[PBE+D3(BJ)] BiVC2 in P3m1, trigonal: formation energy = 0.84 eV per atom
[DFT-PBEsol] L12 Fe3Ge: formation energy = -0.13 eV per atom
[DFT-PBEsol] 19H-SiC in P3m1 (remark: doubtful: it includes the strain energy of another functional's geometry): formation energy = -0.27 eV per atom [observed: SiC (3C, F-43m): formation enthalpy -62.7 kJ/mol (298 K)]
[DFT-PBE] CsHoCoSe3 in Cmcm: formation energy = -1.43 eV per atom
[DFT-PBE] TiFePt3Ni3 in P-4m2, tetragonal: formation energy = -0.46 eV per atom
[DFT (LDA)] PdIrSi2 in Pmm2, orthorhombic (remark: doubtful: it includes the strain energy of another functional's geometry): formation energy = -0.58 eV per atom
[DFT (LDA)] In7AlP6As2 in Pm, monoclinic: formation energy = -0.25 eV per atom
[DFT (LDA)] AlB5P6 in Amm2, orthorhombic (remark: doubtful: it includes the strain energy of another functional's geometry): formation energy = 0.16 eV per atom
[DFT-PBE] Rb2CdSeSO6 in R-3m, rhombohedral: formation energy = -1.31 eV per atom
[DFT-PBE] LiHgCl3 in Pm-3m, cubic: formation energy = -0.77 eV per atom
[DFT-PBE] LiAsO2 in R-3m: formation energy = -1.22 eV per atom
[DFT (r2SCAN)] gallium(III) oxide in Ia-3, cubic (remark: doubtful: it includes the strain energy of another functional's geometry): formation energy = -2.08 eV per atom [observed: Ga2O3 (monoclinic, C2/m): formation enthalpy -1089.1 kJ/mol (298 K)]
[DFT (LDA)] Zr4SeTe7 in P3m1, trigonal: formation energy = -0.85 eV per atom
[PW91] SnCO4 in C2 (remark: doubtful: it includes the strain energy of another functional's geometry): formation energy = -1.23 eV per atom
[SevenNet-l3i5 (machine-learned potential)] TlAlH4 in I4/mcm, tetragonal: formation energy = 0.12 eV per atom
[DFT-PBEsol] TaV5CN5 in P3m1: formation energy = -1.03 eV per atom
[DFT (LDA)] titanium arsenide in Fm-3m, cubic: formation energy = -0.92 eV per atom [observed: TiAs (P63/mmc): formation enthalpy -35.8 kcal/mol, or -0.776 eV/atom (298 K)]
[MACE-MPA-0 (machine-learned potential)] CaCdZn10 in P6/mmm, hexagonal: formation energy = -0.07 eV per atom
[MACE-MPA-0+D3(BJ) (machine-learned potential)] InAlO3 in R-3: formation energy = -2.48 eV per atom
[MACE-MPA-0 (machine-learned potential)] ZrSe in P63/mmc: formation energy = -1.28 eV per atom
[PET-OMat-S (machine-learned potential)] Zn4S2SeTe in P3m1, trigonal: formation energy = -0.65 eV per atom
[DFT (r2SCAN)] H2Mg2SiO5 in Imm2, orthorhombic: formation energy = -2.46 eV per atom
[DFT (r2SCAN)] tin carbide in P-6m2, hexagonal (remark: doubtful: it includes the strain energy of another functional's geometry): formation energy = 1.63 eV per atom
[rSCAN] AgNaCl2 in R-3m, rhombohedral (remark: doubtful: it includes the strain energy of another functional's geometry): formation energy = -1.34 eV per atom
[DFT-PBEsol] In2BiSbTe4 in C2/m, monoclinic: formation energy = -0.20 eV per atom
[DFT (LDA)] WHf3S8 in Imm2, orthorhombic (remark: doubtful: it includes the strain energy of another functional's geometry): formation energy = -1.41 eV per atom
[DFT-PBEsol] GaAl2F9 in P4/mmm, tetragonal: formation energy = -3.29 eV per atom
[DFT (r2SCAN)] bismuth oxyselenide in I4/mmm, tetragonal (remark: doubtful: it includes the strain energy of another functional's geometry): formation energy = -1.10 eV per atom [observed: formation enthalpy -437.7 kJ/mol, or -0.9072 eV/atom (298 K, temperature dependence of measured decomposition pressure)]
[DFT-PBE] Na3As in P63/mmc: formation energy = -0.42 eV per atom [observed: formation enthalpy -217.7 kJ/mol, or -0.5641 eV/atom]
[DFT (r2SCAN)] Y4AgHg2Cd in R-3m, rhombohedral: formation energy = -0.50 eV per atom
[DFT (LDA)] Ag2SnBr6 in Fm-3m, cubic: formation energy = -0.40 eV per atom
[revTPSS] aluminium niobate in I-4m2, tetragonal (remark: doubtful: it includes the strain energy of another functional's geometry): formation energy = -2.61 eV per atom